DFT results

Formula & Symmetry & System & experiment & Method & Remark & Result \\
\hline
LaZnSn2 & #129 & at the lattice parameters of YZnSn2 & - & PBEsol & - & mean NN distance 2.910 angstrom; mean distance between the lanthanum site and the 12 closest atoms 3.197 angstrom \\
Ba2SrInO & #123 & - & - & HSE06 & - & theoretical band gap Eg 0.00 eV \\
Ni4HgSb & C2/m & - & - & LDA & - & D(E) averaged from about 0.2 eV below to about 0.2 eV above EF 0.712 states/eV per atom \\
MgAuCu2 & #119 & - & - & r2SCAN & - & formation energy -0.21 eV atom⁻¹ \\
KRhSe2 & #164 & - & - & PBEsol & - & cell volume per atom 22.6 Å^3/atom \\
Cs2RbIrCl6 & Fm-3m & - & - & PBEsol & without LO-TO splitting & highest optical phonon frequency at Γ 349 cm⁻¹ \\
Sc6Ga2O & #225 & at the lattice parameters of Sc6Al2O & - & HSE06 & - & theoretical band gap Eg 0.00 eV \\
monoclinic wolframite scandium niobate & - & +2% [001] uniaxial strain, lateral dimensions fixed & unstrained ScNbO4 (monoclinic wolframite-type, P2/c): band gap 4.8 eV (powder, UV-vis diffuse reflectance) & HISS & - & theoretical lowest direct bandgap 5.967 eV; E_strain 4.749 meV per atom; σ (uniaxial, tension positive) 6.598 GPa \\
HgSnCl6 & #148 & - & - & SevenNet-l3i5 (machine-learned potential) & - & VRH shear modulus G 6.16 GPa; VRH Young's modulus 16.90 GPa; elastic constant C11 30.48 GPa; elastic constant C12 15.63 GPa; elastic constant C13 16.14 GPa; elastic constant C33 43.81 GPa \\
SrClBr & #166 & under biaxial strain of +0.5% in the (11-20) plane & - & PET-MAD-S 1.6 (machine-learned potential) & - & cell volume per atom 31.3 Å^3/atom \\
LiCuS & #187 & - & - & PBEsol & without LO-TO splitting & highest optical phonon frequency at Γ 314 cm⁻¹ \\
Ba2HgP2 & #139 & - & - & LAK & - & theoretical lowest direct bandgap 1.093 eV \\
hafnium oxide (HfO2) & #29 & under uniaxial strain of -3% in the [010] direction & unstrained HfO2 (P21/c): highest zone-centre phonon 773 cm⁻¹ (Raman scattering) & PBEsol & without LO-TO splitting & highest optical phonon frequency at Γ 759 cm⁻¹ \\
TlSnBr3 & #161 & - & - & HSE06 & - & cell volume per atom 41.0 Å^3/atom \\
MgTiCu4 & #216 & - & - & SCAN & - & theoretical band gap Eg 0.00 eV \\
ordered Ga0.25Al0.75N & #38 & under uniaxial strain of +2% in the [100] direction & Ga0.25Al0.75N (alloy, wurtzite, P63mc): band gap 5.25 eV (film, 300 K, deep-UV photoluminescence) & evGW0@PBEsol & - & theoretical band gap Eg 4.59 eV \\